{"compound": "Cd1 Cu1 P1", "space_group": "P63/mmc", "method": "PET-OMat-S (machine-learned potential)", "V/N [A^3/atom]": 17}
{"compound": "Al1 As2 In2 P1", "space_group": "I-4m2", "system": "constrained to the In2GaPAs2 lattice", "method": "LDA", "computed band gap E_g [eV]": 0.6}
{"compound": "antifluorite Na2Te", "system": "(001) biaxial strain, ε = -0.8%", "method": "PBE0@PBE", "computed minimum vertical band gap [eV]": 3.551}
{"compound": "half-Heusler TaCoSn", "observed": "a = 5.94 Å", "method": "PBEsol", "mass density [g/cm3]": 11.65, "mean nearest-neighbor separation [Å]": 2.551, "cell parameter a [Å]": 5.890, "⟨d_NN⟩ (Ta site, 4-fold coordination) [Å]": 2.551}
{"compound": "As2 Ca1 Zn2", "space_group": "P-3m1", "system": "at 2 GPa", "observed": "As2 Ca1 Zn2 (P-3m1) at ambient pressure: volume = 21.03 Å³/atom (diffraction)", "method": "PBEsol", "V/N [A^3/atom]": 20}
{"compound": "zinc-blende GaN", "observed": "GaN (P63mc): volume = 11.52 Å³/atom (diffraction)", "method": "GFN1-xTB (tight binding)", "V/N [A^3/atom]": 13}
{"compound": "Ge1 Lu1 Pd1", "space_group": "P63mc", "method": "PBEsol", "DOS near E_F (about ±0.2 eV) [states/eV per atom]": 0.527, "free-carrier plasma energy averaged over all directions [eV]": 4.715, "Drude ħω_p (ab-plane component) [eV]": 4.376, "free-carrier plasma energy in the c direction [eV]": 5.330, "ρ_0λ averaged over transport directions [10⁻¹⁶ Ω m²]": 11.45, "ρλ figure of merit for basal-plane transport [10⁻¹⁶ Ω m²]": 15.65}
{"compound": "NaMgAs", "space_group": "P4/nmm", "system": "+1% biaxial strain in the (001) plane", "method": "LDA", "computed band gap E_g [eV]": 1.0}